Calculated properties

LDA (VWN) gives EuGa4 [I4/mmm, tetragonal] (+3% isotropic strain within the (001) plane) a theoretical band gap of 0.0 eV.
PET-OMAD-S (machine-learned potential) predicts that FeCoAs2 [Pmn21, orthorhombic] has an atomic volume of 13 Å3/atom.
DFT (PBE) predicts that thortveitite-type Mg2As2O7 (+3% isotropic strain within the (010) plane) has an energy difference ΔE with respect to the unstrained lattice of 11.18 meV atom⁻¹ and an average in-plane stress (σxx + σyy)/2 (tensile > 0) of 4.811 GPa.
r2SCAN meta-GGA predicts that tetragonal SrTiO3 [I4/mcm, tetragonal] (+1% [001] uniaxial strain) has a lowest zone-center optical phonon frequency (negative if imaginary) of -147.8 cm-1.
DFT (PBEsol) predicts that ScGaIn2O6 [R3, rhombohedral] (applied [11-20]–[0001] shear of +1.8%) has an average electron effective mass of 0.28 m_e.
SevenNet-0+D3(BJ) (machine-learned potential) predicts that MgBi2TiO6 [R-3, rhombohedral] (ε_biax = +3% in the (0001) plane, all other strains zero) has an energy difference ΔE with respect to the unstrained lattice of 18.20 meV atom⁻¹ and an average in-plane stress (σxx + σyy)/2 (tensile > 0) of 7.260 GPa.
DFT (PBEsol) gives Ag2ZnO4 [I41/amd, tetragonal] (at the lattice parameters of Cu2ZnO4) an average nearest-neighbor distance ⟨dNN⟩ of 1.919 Å and a mean distance between the silver site and the 4 closest atoms of 1.965 Å.
PET-OMat-S (machine-learned potential) predicts that Cu2SSe [P3m1, trigonal] has a formation energy of -0.2 eV atom⁻¹.
DFT (PBE) gives PbSc2ZrO6 [I-42m, tetragonal] a reciprocal of the direction-averaged inverse hole effective mass of 1.380 m_e.
DFT (PBE) predicts that Lu4AlNbO10 [Cc] has an a-axis length of 14.86 Å, a lattice constant b of 6.854 Å, a c of 10.64 Å, a D_calc of 7.036 g/cm3, an average nearest-neighbor distance ⟨dNN⟩ of 1.939 Å and a β (conventional cell) of 121.4 degrees.
DFT (PBE) predicts that ZnInGe [F-43m] has a lowest zone-center optical phonon frequency (negative if imaginary) of 74.78 cm-1.
DFT (PBEsol) predicts that TiWN2 [R-3m, rhombohedral] has an atomic volume of 10 Å3/atom.
r2SCAN+rVV10 gives WMoS4 [P-6m2] (+0.5% biaxial strain in the (0001) plane) a reciprocal of the direction-averaged inverse hole effective mass of 0.686 m_e, an energy difference ΔE with respect to the unstrained lattice of 0.833 meV atom⁻¹ and an average in-plane stress (σxx + σyy)/2 (tensile > 0) of 1.468 GPa.
rVV10 gives GePb3C3Sn [P3m1, trigonal] a D_calc of 7.942 g/cm3, an average nearest-neighbor distance ⟨dNN⟩ of 2.356 Å, an a-axis length of 3.941 Å, a c of 13.20 Å and an avg. 1NN shell distance (Pb site) of 2.382 Å.
LAK gives KAg4In6 [P-6m2, hexagonal] a formation energy of -0.1 eV atom⁻¹.
rev-vdW-DF2 gives W2MoSi6 [C222, orthorhombic] (ε_biax = +1% in the (001) plane, all other strains zero) an energy difference ΔE with respect to the unstrained lattice of 3.924 meV atom⁻¹ and an average in-plane stress (σxx + σyy)/2 (tensile > 0) of 4.657 GPa.
DFT (PBE) gives Mg3ZnSe4 [P-43m] a formation energy of -1.1 eV atom⁻¹.
r2SCAN+rVV10 predicts that Sr2TiFeO6 [P4/mmm, tetragonal] has an electronic density of states near the Fermi level (within about 0.2 eV) of 0.088 states/eV per atom, a spin polarization P close to the Fermi level of 44.02 % and a largest single-site spin moment (m_max) of 3.084 μ_B.
DFT-LDA gives In6AlP7 [I-4m2, tetragonal] (+1.5% isotropic strain within the (001) plane) an average electron effective mass of 0.07 m_e.
MACE-MPA-0 (machine-learned potential) predicts that SnGe4Se5 [Cm, monoclinic] (-2% isotropic strain within the (001) plane) has an atomic volume of 24 Å3/atom.
DFT (PBE) predicts that In2YAlN4 [P3m1] (+0.75% biaxial strain in the (0001) plane) has a theoretical band gap of 0.7 eV.
Measurements on Cs3Sb2Br9 (P-3m1) find an optical gap of 2.66 eV (powder, exciton absorption peak). HSE06@PBE gives trigonal Cs3Sb2Br9 a theoretical band gap of 2.6 eV.
DFT (PBEsol) predicts that GeSi3O8 [Cmmm, orthorhombic] (-0.5% isotropic strain within the (001) plane) has a lowest zone-center optical phonon frequency (negative if imaginary) of 198.3 cm-1, an orientationally averaged electronic relative permittivity εr,∞ of 3.663 and a long-wavelength refractive index n∞ averaged over polarisation directions of 1.914.
DFT (PBEsol) gives AlVRe2 [F-43m, cubic] (+3% [001] uniaxial strain, lateral dimensions fixed) an average nearest-neighbor distance ⟨dNN⟩ of 2.657 Å, a smallest first-neighbour distance of aluminum of 2.657 Å and a maximum first-shell bond length around aluminum of 2.657 Å.